Computed values

- ordered W₀.₅Mo₀.₅N [C2/m], +1.6% [010] uniaxial strain: PET-MAD-S 1.6 (machine-learned potential) mean atomic volume 10.1 A^3/atom
- anti-NiAs-type niobium(III) nitride, +1% equibiaxial strain in (0001), other strain components zero: DFT (PBEsol) mean nearest-neighbour distance 2.206 Å, distance from niobium to the closest atom in its first coordination shell 2.206 Å, distance from Nb to its farthest first-shell neighbor 2.206 Å
- alpha-stannous selenide: r²SCAN+rVV10 total energy with respect to the Cmcm structure -15.48 meV/atom
- Y₃InN₄ [Pm3̄m]: PET-MAD-S 1.6 (machine-learned potential) Hill shear modulus 114.5 GPa, VRH-averaged elastic modulus E 276.8 GPa, elastic stiffness constant C11 309.7 GPa, elastic stiffness constant C12 82.51 GPa, elastic stiffness constant C44 115.1 GPa
- CdP2 [P21/c]: SevenNet-0+D3(BJ) (machine-learned potential) mean atomic volume 22.8 A^3/atom [measured: CdP2 (Pna21): volume 23.07 Å³/atom (diffraction)]
- VWO₅ [Pmn2₁], FM state: DFT (PBE) maximum atom-resolved spin moment 0.535 μ_B
- AsGaS2Te [Imm2], on the lattice of SbGaS2Te: DFT-LDA (remark: doubtful: the gap is so narrow that the bands may be crossed or inverted) calculated Eg 0.06 eV
- ordered Sn₀.₅Ge₀.₅S₀.₅Se₀.₅ [Pm], under biaxial strain of +1.5% in the (001) plane: r²SCAN+rVV10 mean atomic volume 24.9 A^3/atom